Calculated properties

Formula; Space group; Case; Theory; Remark; Result; measured
Pt₃BaB₂; P6/mmm; -; r2SCAN+SOC; -; volume 15.1 Å³ per atom; -
TeOS; P2₁/m; -; r2SCAN+D3(BJ); -; highest zone-centre vibration of the computed cell 620.3 cm⁻¹; -
Ru₂Mg₂P; P4/mbm; -; PBEsol; -; "density of states within about 0.2 eV of the Fermi level 0.322 states/eV per atom; shear modulus (Hill average) 62.79 GPa; Young's modulus (Hill average) 164.4 GPa; elastic constant C11 275.8 GPa; elastic constant C12 192.3 GPa; elastic constant C13 61.08 GPa"; -
CdHg2SeTe2; I-4m2; -; PBEsol+SOC; -; lowest optical phonon at the zone centre (negative if imaginary) 23.93 cm⁻¹; -
SiN₂; Pa3̄; +2% strain along [111], no Poisson relaxation; r2SCAN; without LO-TO splitting; top optical phonon 1005 cm⁻¹; -
ordered GeSe₀.₅Te₀.₅; R3m; -; r2SCAN+rVV10; -; volume 26.8 Å³ per atom; -
Zn₃AuPt₂; P4/mmm; P = 3 GPa; r2SCAN; -; "lattice constant a 2.841 Å; lattice constant c 10.73 Å; density 15.02 g/cm³; mean distance to the nearest neighbour 2.661 Å"; -
In₇PAs₆; R3m; -; r2SCAN; without LO-TO splitting; top optical phonon 316 cm⁻¹; -
MnCo5As; P4/mmm; -; PBEsol; doubtful; "elastic constant C44 154.3 GPa; Poisson's ratio (Hill average) 0.279; longitudinal speed of sound in a polycrystal 6.377 km/s; transverse speed of sound in a polycrystal 3.528 km/s; elastic Debye temperature 522.9 K"; -
ordered AlP₀.₇₅As₀.₂₅; Amm2; -; PBEsol; -; "hole mass (harmonic mean over directions) 0.320 m_e; shear modulus (Hill average) 44.13 GPa; Young's modulus (Hill average) 112.5 GPa; Poisson's ratio (Hill average) 0.274; Vickers hardness (empirical estimate) 6.663 GPa"; -
ordered In₀.₈Ga₀.₂P; R3m; -; rVV10; -; mean electron mass 0.05 electron masses; -
ordered In₁.₅Ga₀.₅Se₃; R3; in the unit cell of In₃GaS₆; MACE-MPA-0 (machine-learned potential); without LO-TO splitting; top optical phonon 272 cm⁻¹; -
Mo₂VNb; F4̄3m; -; mBEEF; -; volume 15.3 Å³ per atom; -
ScK₂CsP₂O₈; P3̄m1; -; HSEsol; -; volume 14.4 Å³ per atom; volume 14.72 Å³/atom (293 K, diffraction)
orthorhombic CaZrO3; Pnma; -; WC; -; theoretical smallest direct gap 3.990 eV; -
LaScP; I4/mmm; -; HSE06; doubtful: it includes the strain energy of another functional's geometry; energy of formation -1.17 eV per atom; -
PdZrBa₂O₆; Fm3̄m; -; MACE-MPA-0+D3(BJ) (machine-learned potential); -; "longitudinal speed of sound in a polycrystal 5.944 km/s; transverse speed of sound in a polycrystal 3.274 km/s; elastic Debye temperature 449.9 K"; -
ordered Mg₂PdSn₀.₅Ge₀.₅; P6̄m2; -; PBEsol; without LO-TO splitting; top optical phonon 303 cm⁻¹; -
LiK₃Rb₂O₂Te; Pmm2; -; SevenNet-0 (machine-learned potential); -; lowest optical phonon at the zone centre (negative if imaginary) 46.99 cm⁻¹; -
Ti₄Ta₂C₃; P3m1; -; r2SCAN; -; volume 13.4 Å³ per atom; -
MgAs₄; P2₁/c; -; r2SCAN; -; energy of formation -0.31 eV per atom; MgAs4 (P41212): formation enthalpy -126 kJ/mol, or -0.261 eV/atom (298 K)
ordered Mg₀.₄Cd₀.₂Zn₀.₄Te; Imm2; -; PET-OMat-S (machine-learned potential); without LO-TO splitting; top optical phonon 283 cm⁻¹; -
AgBaP; P6̄m2; -4.5% strain along [0001], no Poisson relaxation; r2SCAN; -; theoretical smallest direct gap 1.079 eV; -
Mg2LuAg; F-43m; -; PET-OMAD-S (machine-learned potential); -; bulk modulus 54 GPa; -
3R-gallium monoselenide; -; +2.4% [11̄00] uniaxial strain; HSE06+D3; -; volume 25.3 Å³ per atom; unstrained GaSe (P63/mmc): volume 24.24 Å³/atom (diffraction)
LaTeSe₂O; P4/nmm; -; HSE06; -; energy of formation -1.64 eV per atom; -
ordered AlAs₀.₅P₀.₂₅Sb₀.₂₅; I4̄; -; GFN1-xTB (tight binding); -; lowest optical phonon at the zone centre (negative if imaginary) 43.84 cm⁻¹; -
ZnPt₃CaSr; R3m; +1.5% strain along [11̄00], no Poisson relaxation; r2SCAN; without LO-TO splitting; top optical phonon 211 cm⁻¹; -
Mg2BeS3; Cc; +3% shear strain between [010] and [001]; PBEsol; -; static permittivity 7.4; -
hexagonal gallium monosulfide; -; +1.5% [0001] uniaxial strain; r2SCAN+D4; -; "energy relative to the unstrained cell 0.672 meV/atom; uniaxial stress, positive in tension 0.554 GPa"; -
Hf3TaRh4; Cm; -; PET-OMat-S (machine-learned potential); -; energy of formation -0.75 eV per atom; -
CoY; Cmcm; in the unit cell of YGe; r2SCAN; -; lowest optical phonon at the zone centre (negative if imaginary) 99.29 cm⁻¹; -